DFT (PBEsol) predicts that tetragonal Cr2C [I4/mcm, No. 140] has a V/N of 8.7 Å3/atom.
DFT (PBEsol) predicts that hexagonal BiSn2Cu4Sb [P-6m2, No. 187] (superlattice with a 1 + 1 repeat) has a V/N of 19.1 Å3/atom.
r2SCAN+D3(BJ) predicts that trigonal TaSeS [P3m1, No. 156] (superlattice with a 3 + 3 repeat) has a V/N of 21.1 Å3/atom.
r2SCAN meta-GGA gives orthorhombic Cu2GeSe3 a V/N of 21.6 Å3/atom. In experiments on Cu2GeSe3 (Cc), the volume is 21.48 Å³/atom (293 K, diffraction).
HSEsol predicts that tetragonal MgAs2 [I4122, No. 98] has a V/N of 23.5 Å3/atom.
HSE06 hybrid DFT gives ZnO a V/N of 11.9 Å3/atom. In experiments on it, the volume is 11.90 Å³/atom (298 K, diffraction).
DFT (PBEsol) predicts that orthorhombic In4SeS [Amm2, No. 38] has a V/N of 25.0 Å3/atom.
r2SCAN meta-GGA predicts that chalcopyrite AlCuSe2 has a V/N of 21.6 Å3/atom. Measurements on it find a volume of 21.54 Å³/atom (diffraction).
PET-OMat-S (machine-learned potential) gives monoclinic Co2TiHfB6 [C2/m, No. 12] (superlattice with a 2 + 2 repeat) a V/N of 8.7 Å3/atom.
PET-OMAD-S+D3(BJ) (machine-learned potential) gives orthorhombic ZnSiAsP [I212121, No. 24] (superlattice with a 1 + 1 repeat) a V/N of 19.4 Å3/atom.
HSE06+D3 predicts that monoclinic TaYS4 [P2/m, No. 10] has a V/N of 23.4 Å3/atom.
WC gives W [Im-3m] a V/N of 15.8 Å3/atom. In experiments on it, the volume is 15.85 Å³/atom (diffraction).
PET-MAD-S 1.6 (machine-learned potential) gives orthorhombic V4TaZr [Pmma, No. 51] (superlattice with a 2 + 2 repeat) a V/N of 15.8 Å3/atom.
DFT (PBEsol) predicts that tetragonal WNi4CoFe2 [P4/mmm, No. 123] (superlattice with a 1 + 1 repeat) has a V/N of 11.1 Å3/atom.
HSE12s gives tetragonal Ir2Ru4Zr3Hf3 [P4/mmm, No. 123] (superlattice with a 1 + 1 repeat) a V/N of 17.1 Å3/atom.
r2SCAN meta-GGA gives orthorhombic PtNbGe [Pnma, No. 62] a V/N of 16.0 Å3/atom.